Calculated properties

Formula; Symmetry; System; experiment; Theory; Remark; Result
Pd3Au3Sn2; R-3m; on the lattice of Co3Au3Sn2; -; PBEsol; -; "average nearest-neighbor distance 2.588 Å; average Pd-site bond length (first coordination sphere) 2.741 Å"
MgZnO₂; P3m1, no. 156; ε_biax = +1.6% in the (0001) plane, all other strains zero; MgZnO2 (alloy, P63mc): band gap = 4.5 eV (film); HSE06@PBE; -; calculated VBM–CBM gap 3.22 eV
Sc₂InN₃; P3̄m1, no. 164; pressure: 1.5 GPa; -; MS2; -; directionally averaged hole effective mass (harmonic mean) 0.412 m0
WMo; Cmmm, no. 65; ε_biax = +2.4% in the (100) plane; -; r²SCAN; without LO-TO splitting; highest phonon wavenumber at q = 0 (without LO–TO splitting) 221 cm-1
MoNi; P4/mmm; -0.8% biaxial strain in the (001) plane; -; MACE-MPA-0 (machine-learned potential); -; "energy difference ΔE with respect to the unstrained lattice 1.888 meV atom⁻¹; average in-plane normal stress (+ tensile, − compressive) -2.927 GPa"
V₂Re₃CoGa₂; R3m, no. 160; -; -; PBEsol; -; density of electronic states g(E) within roughly 0.2 eV on either side of the Fermi level 0.632 states/eV per atom
Sc₂FeO₃S; P6̄m2, no. 187; -; -; PBEsol; -; "mass per unit volume 3.759 g cm⁻³; average nearest-neighbor distance 2.079 Å; a-axis length 3.315 Å; ⟨dNN⟩ (Fe site, 3-fold coordination) 1.914 Å"
NiAs-type nickel monoantimonide; -; ε_biax = +2% in the (0001) plane, all other strains zero; -; PBEsol; -; lowest Γ-point phonon frequency excluding acoustic modes (imaginary reported as negative) 116.2 cm-1
In5P2As3; Imm2; -1% biaxial strain in the (010) plane; -; r²SCAN; -; volume per atom 27.0 Å³/atom
ScInN₂; R3̄m, no. 166; pressure: 12 GPa; -; PBE0; -; calculated VBM–CBM gap 3.90 eV
BaPbZr₂O₆; Pmm2, no. 25; -; -; PBEsol; -; directionally averaged hole effective mass (harmonic mean) 0.702 m0
SrHfO₃ (strontium hafnium oxide); Cmcm, no. 63; uniaxial [100] strain of +0.5%; -; PBE; -; "energy difference ΔE with respect to the unstrained lattice 0.237 meV atom⁻¹; applied uniaxial stress (σ > 0 for tension) 1.290 GPa"
Co4GeSi3; R3; +1.5% uniaxial strain along [0001]; -; LDA; -; calculated VBM–CBM gap 0.00 eV
KCdLuH₆; P3m1, no. 156; -; -; PBEsol; -; calculated VBM–CBM gap 0.61 eV
LiGaO₂ (lithium metagallate); P4/mmm, no. 123; uniaxial [001] strain of +1.6%; unstrained LiGaO2 (Pna21): band gap = 5.2 eV; LAK; -; calculated minimum vertical band gap 1.771 eV
BaGe; Cmcm; -; volume = 32.45 Å³/atom (diffraction); PBE; -; volume per atom 34.0 Å³/atom